When Gd2Ti2O5Te2 (I4/mmm) is calculated with PBE+U, the lattice parameter a is 3.888 angstrom and the unit cell dimension c is 27.62 angstrom.

We ran PBE+U on EuMn4Al8 (I4/mmm) and found that its lattice parameter a is 8.952 angstrom and its unit cell dimension c is 5.065 angstrom.

We ran DFT-PBE on AgInCr2O8 (I-4) (+1.6% (001) biaxial strain) (remark: doubtful) and found that its lattice parameter a is 5.039 angstrom, its unit cell dimension c is 11.37 angstrom, its ρ_calc is 5.231 g/cm³, its ⟨dNN⟩ is 1.800 angstrom, its shortest Ag–neighbor distance in the first coordination shell is 2.476 angstrom and its longest Ag–neighbour distance in the first coordination sphere is 2.477 angstrom.

We ran DFT-PBE on Ba2Mn2Sb2O (P63/mmc) and found that its lattice parameter a is 4.743 angstrom, its unit cell dimension c is 20.11 angstrom, its ρ_calc is 5.459 g/cm³, its ⟨dNN⟩ is 2.573 angstrom, its shortest O–neighbor distance in the first coordination shell is 2.013 angstrom and its longest O–neighbour distance in the first coordination sphere is 2.013 angstrom. As measured, it has a = 4.703, c = 19.94 Å (295 K, powder X-ray diffraction).

When Ti7NiSi8 (Cm) (at 12 GPa) is calculated with DFT-PBE, the lattice parameter a is 9.727 angstrom, the b is 7.099 angstrom, the unit cell dimension c is 6.338 angstrom, the ρ_calc is 4.693 g/cm³, the ⟨dNN⟩ is 2.415 angstrom and the shortest Si–neighbor distance in the first coordination shell is 2.340 angstrom.

When In2PtBi2 (C2/c) (+2.4% (001) biaxial strain) is calculated with DFT-PBE, the lattice parameter a is 12.35 angstrom, the b is 6.723 angstrom, the unit cell dimension c is 6.490 angstrom, the ρ_calc is 10.39 g/cm³, the ⟨dNN⟩ is 2.877 angstrom and the shortest Bi–neighbor distance in the first coordination shell is 2.950 angstrom.

We ran DFT-PBE on CdSb (Pbca) and found that its lattice parameter a is 6.591 angstrom, its b is 8.422 angstrom, its unit cell dimension c is 8.721 angstrom, its ρ_calc is 6.426 g/cm³, its ⟨dNN⟩ is 2.855 angstrom and its smallest separation between any cadmium atom and another atom is 2.855 angstrom. As measured, it has a = 6.471 Å (286 K, on the paper's own axes) and a density of 6.92 g/cm³ (300 K).

When NbSi5C6 (P3m1) (-1.6% (0001) biaxial strain) is calculated with DFT-PBEsol, the lattice parameter a is 3.066 angstrom, the unit cell dimension c is 15.74 angstrom, the ρ_calc is 3.958 g/cm³, the ⟨dNN⟩ is 1.889 angstrom, the shortest Si–neighbor distance in the first coordination shell is 1.871 angstrom and the longest Si–neighbour distance in the first coordination sphere is 1.917 angstrom.

When ordered Mg0.4Cd0.2Zn0.4Te (Imm2) is calculated with DFT (r2SCAN), the lattice parameter a is 4.468 angstrom, the b is 4.473 angstrom, the unit cell dimension c is 31.92 angstrom, the ρ_calc is 4.840 g/cm³, the ⟨dNN⟩ is 2.732 angstrom and the shortest Te–neighbor distance in the first coordination shell is 2.671 angstrom.

We ran DFT-PBEsol on TaWTi2Si4 (Pmm2) (+1% (100) biaxial strain) and found that its lattice parameter a is 2.969 angstrom, its b is 8.141 angstrom, its unit cell dimension c is 4.948 angstrom, its ρ_calc is 7.952 g/cm³, its ⟨dNN⟩ is 2.621 angstrom and its shortest Ti–neighbor distance in the first coordination shell is 2.615 angstrom.

When ordered W0.5Mo0.5O3 (P21/m) (+1% (001) biaxial strain) is calculated with DFT-PBE, the lattice parameter a is 6.771 angstrom, the b is 5.383 angstrom, the unit cell dimension c is 6.640 angstrom, the ρ_calc is 5.336 g/cm³, the ⟨dNN⟩ is 1.825 angstrom and the shortest Mo–neighbor distance in the first coordination shell is 1.725 angstrom.

When Pb3SSeTe (Imm2) is calculated with DFT-PBE, the lattice parameter a is 4.408 angstrom, the b is 6.296 angstrom, the unit cell dimension c is 13.28 angstrom, the ρ_calc is 7.749 g/cm³ and the ⟨dNN⟩ is 3.044 angstrom.

When breithauptite (NiSb) (P63/mmc) is calculated with DFT-PBEsol, the lattice parameter a is 3.912 angstrom, the unit cell dimension c is 5.077 angstrom, the ρ_calc is 8.906 g/cm³ and the ⟨dNN⟩ is 2.565 angstrom. Measurements on it find a = 3.92, c = 5.11 Å (NiAs type) and a density of 8.74 g/cm³ (breithauptite, X-ray density).

When Sc2GeSiO7 (Cm) (+1.6% (001) biaxial strain) is calculated with DFT-PBEsol, the lattice parameter a is 6.566 angstrom, the b is 8.742 angstrom, the unit cell dimension c is 4.756 angstrom, the ρ_calc is 3.780 g/cm³, the ⟨dNN⟩ is 1.756 angstrom and the shortest Si–neighbor distance in the first coordination shell is 1.616 angstrom.

When IrNiGe2 (Pmn21) (+1% (001) biaxial strain) is calculated with DFT-PBE, the lattice parameter a is 3.665 angstrom, the b is 5.443 angstrom, the unit cell dimension c is 6.077 angstrom, the ρ_calc is 10.85 g/cm³, the ⟨dNN⟩ is 2.434 angstrom and the shortest Ir–neighbor distance in the first coordination shell is 2.436 angstrom.

We ran DFT-PBEsol on ordered Rb0.5K0.5AsF6 (P-1) (+1.6% (001) biaxial strain) and found that its lattice parameter a is 5.080 angstrom, its b is 5.083 angstrom, its unit cell dimension c is 9.939 angstrom, its ρ_calc is 3.364 g/cm³, its ⟨dNN⟩ is 1.905 angstrom and its shortest As–neighbor distance in the first coordination shell is 1.752 angstrom.